rhombohedral Pb₂ZrTiO₆ in R3m, point defect In_Pb (site 2 of 2), sublattice concentration 1/8
functional: DFT-PBEsol
M_tot per cell: 1 Bohr magnetons
largest atomic spin magnetic moment: 0.236 Bohr magnetons

GaBNP in C2/m, sheet, 3 layers
functional: HSE06+D3
theoretical Eg^dir: 3.015 eV

hexagonal Y₂ScGa₆ in P6/mmm
functional: DFT-r2SCAN
near-Fermi-level density of states (DOS, window half-width ≈ 0.2 eV): 0.433 states/eV per atom

orthorhombic Mg₂SnSiN₄ in P222₁, neutral point defect V_Si, calculated in a cell of 32 atoms
functional: DFT-HSE06
remark: doubtful: two programs disagree under PBEsol
theoretical widest DOS gap near the Fermi level EF: 1.254 eV
M_tot per cell: 4 Bohr magnetons

tetragonal TaCoNi₂ in I4̄m2, (1 0 0) surface, 7.2 Å thick
functional: DFT-HSE06
theoretical E_gap: 0.00 eV

orthorhombic Ag₂CdSiS₂Se₂ in Fmm2
functional: DFT-r2SCAN
directionally averaged hole effective mass (harmonic mean): 0.718 m_0

monoclinic Sc₅Co₂ in C2/c
functional: PET-OMat-S (machine-learned potential)
remark: without LO-TO splitting
highest phonon wavenumber at q = 0 (without LO–TO splitting): 239 cm⁻¹

CaSnO3 in R-3, Fe substituting for Sn, 1 in 8
functional: DFT-HSE06
remark: doubtful
theoretical widest DOS gap near the Fermi level EF: 2.701 eV
lab value: undoped CaSnO3 (R-3): band gap = 4.4 eV (powder, optical absorption)